Within PBEsol, Al1 Ga2 Sb3 (space group I-4m2, no. 119) is found to have a calculated lowest direct bandgap of 0.370 eV. When unstrained Al2 Ba3 Si2 (Immm) is measured, the volume is 29.86 Å³/atom (diffraction). Within PBEsol, Al2 Ba3 Si2 (space group Immm, no. 71) (biaxial ε_∥ = +0.5%, (001) plane) is found to have a V/N of 30.6 Å^3/atom. In experiments on SnO2 (rutile, P42/mnm), the highest zone-centre phonon is 779.5 cm⁻¹ (powder, 80 K, Raman spectroscopy). SnO2 (space group P42/nmc) was studied in revPBE (remark: without LO-TO splitting), where its highest phonon wavenumber at q = 0 (without LO–TO splitting) equals 672 1/cm. Within PW91, Cd2ZnTe3 (space group I-4m2) (-3% biaxial strain in the (001) plane) is found to have an energy difference ΔE with respect to the unstrained lattice of 8.524 meV/atom and a mean in-plane stress σ_∥ (positive = tensile) of -1.383 GPa.